First-principles data

Q: What does PBEsol+DMFT give for trigonal SnInCuCo3 (No. 156)?
A: The theoretical band-gap energy is 0.00 eV.

Q: What does r2SCAN-L give for tetragonal WNb3Ta4 (No. 123)?
A: The average DOS within approximately ±0.2 eV of the Fermi level is 1.292 states/eV per atom.

Task: estimate the EAM (force field) result for monoclinic NiTa5 (No. 12).
Answer: lowest q = 0 optical phonon frequency ν_opt (minus sign if imaginary) 55.17 cm-1

Q: What does TM give for monoclinic Ta2VTiHfC5 (No. 6)?
A: The average DOS within approximately ±0.4 eV of the Fermi level is 0.324 states/eV per atom.

Q: What does rev-vdW-DF2 give for SbNS2F6 (C2/m) (at 2 GPa)?
A: The theoretical direct band gap is 2.402 eV.

Task: estimate the TM result for trigonal Ta3NaRb2O9 (No. 164).
Answer: theoretical band-gap energy 2.18 eV

Task: estimate the HSE06 result for hexagonal AuAlB4 (No. 191).
Answer: atomic volume 9.5 Å³ per atom

Task: estimate the rev-vdW-DF2 result for Pt4S (P-421c) (remark: doubtful: it includes the strain energy of another functional's geometry).
Answer: heat of formation 0.15 eV per atom

Q: What does PBEsol give for orthorhombic ZnBeGe2N4 (No. 39)?
A: The electron effective mass is 0.23 m_e.

Q: What does r2SCAN+SOC give for Sb2AsTe (R-3m) (on the lattice of Bi2AsTe) (remark: doubtful)?
A: The average DOS within approximately ±0.2 eV of the Fermi level is 0.648 states/eV per atom and the mean Fermi velocity ⟨vF⟩ is 8.417 10⁵ m/s.

Task: estimate the r2SCAN result for orthorhombic PdNb3Ta2 (No. 65).
Answer: theoretical band-gap energy 0.00 eV

Task: estimate the PBEsol result for trigonal BeNa2GeAs2 (No. 156).
Answer: heat of formation -0.31 eV per atom

Q: What does r2SCAN give for rhombohedral ZnPdCo2Sc4 (No. 166) (spin polarisation off) (remark: doubtful: it includes the strain energy of another functional's geometry)?
A: The E − E(FM start) is 174.6 meV per Co atom.

Task: estimate the PBEsol result for orthorhombic Ta2SiGe (No. 26).
Answer: heat of formation -0.27 eV per atom

Task: estimate the SevenNet-0 (machine-learned potential) result for tetragonal Ir3Mo (No. 139).
Answer: atomic volume 14.8 Å³ per atom
Measurements on Ir3Mo (P63/mmc) find a volume of 14.29 Å³/atom (diffraction).

Q: What does rev-vdW-DF2 give for hexagonal VMo3S8 (No. 187)?
A: The a-axis length is 3.166 Å, the lattice parameter c is 24.39 Å, the density ρ is 4.667 g/cm3, the mean nearest-neighbour (NN) spacing is 2.394 Å, the shortest bond length from V to its first coordination sphere is 2.352 Å and the longest V bond length in the first coordination shell is 2.352 Å.

Q: What does rev-vdW-DF2 give for triclinic CdZnMg2O4 (No. 2)?
A: The theoretical band-gap energy is 1.55 eV.

Task: estimate the mBEEF result for tetragonal MnBeS2 (No. 122) (pressure: 4.5 GPa).
Answer: onset of the high-absorption region (α ≥ 10/μm) 3.022 eV, reflectance at 589 nm 19.93 %, real refractive index (589 nm) 2.613, optical extinction coefficient at a wavelength of 589 nm 0.000, real refractive index (193 nm) 2.428 and optical extinction coefficient at a wavelength of 193 nm 1.224

Task: estimate the WC result for scheelite-type yttrium vanadate (No. 88).
Answer: theoretical band-gap energy 2.83 eV
In experiments on YVO4 (zircon, I41/amd), the band gap is 3.8 eV (single crystal, optical absorption and reflectance).

Task: estimate the r2SCAN result for orthorhombic Hg2Cd3S5 (No. 44) ((001)-plane biaxial strain: +1.5%, cell clamped out of plane).
Answer: theoretical band-gap energy 0.65 eV

Q: What does HISS give for Mn2SnGe (I4mm) (+1% biaxial strain in the (001) plane)?
A: The atomic volume is 14.9 Å³ per atom.

Q: What does r2SCAN+SOC give for rhombohedral CoBa2B2O6 (No. 166) (remark: doubtful: the average over energy may be far from the value at the Fermi level itself, and can even change the other way)?
A: The average DOS within approximately ±0.4 eV of the Fermi level is 0.248 states/eV per atom.

Q: What does PBEsol give for cubic hafnium dioxide (HfO2) (No. 225) (with the lattice vectors of NpO2)?
A: The Poisson's ratio from the Hill-averaged bulk and shear moduli is 0.263.
In the lab, unstrained HfO2 (phase not stated) shows a Poisson's ratio of 0.25 (bulk value).

Q: What does MACE-MPA-0 (machine-learned potential) give for hexagonal Pb3CdZr5 (No. 193) (+1% isotropic strain within the (0001) plane)?
A: The E(ε) − E(0) is 3.348 meV per atom and the mean biaxial stress (tension positive) is 2.261 GPa.